## Fe2TiO5 (Cmcm)
DFT-r2SCAN results
average volume per atom: 11.3 Å3/atom
lab value: volume 11.32 Å³/atom (diffraction)

## Co$_{2}$Pd$_{5}$AlS$_{2}$ (I4/mmm)
DFT-r2SCAN results
G: 43 GPa
elastic modulus: 118 GPa

## Y3CuO5 (P1)
DFT-r2SCAN results
crystallographic density D$_{x}$: 5.08 g/cc
E$_{compound}$ − E$_{competing}$ phases: 133 meV/atom
cohesive energy E$_{c}$: 6.56 eV per atom

## CuLa2N4Si (P-1)
DFT-r2SCAN results
crystallographic density D$_{x}$: 5.79 g/cc
E$_{compound}$ − E$_{competing}$ phases: 142 meV/atom
cohesive energy E$_{c}$: 5.56 eV per atom
density of states at the Fermi level: 0.08 per eV per atom

## Cr2Be (I4/mcm)
DFT-r2SCAN results
formation energy: 0.14 eV per atom

## Ca$_{2}$Pd$_{2}$O$_{5}$ (Pnma)
DFT-r2SCAN results
crystallographic density D$_{x}$: 5.36 g/cc
E$_{compound}$ − E$_{competing}$ phases: 78 meV/atom
cohesive energy E$_{c}$: 4.70 eV per atom

## Pr$_{2}$Cd$_{3}$Sb$_{4}$ (Pnma)
r2SCAN+rVV10 results
formation energy: -0.66 eV per atom

## Ba$_{2}$Nd$_{2}$Cu$_{2}$Ti$_{2}$O$_{11}$ (P4/mmm)
DFT-HSE06 results
remark: 4f levels left out
calculated VBM–CBM gap: 2.70 eV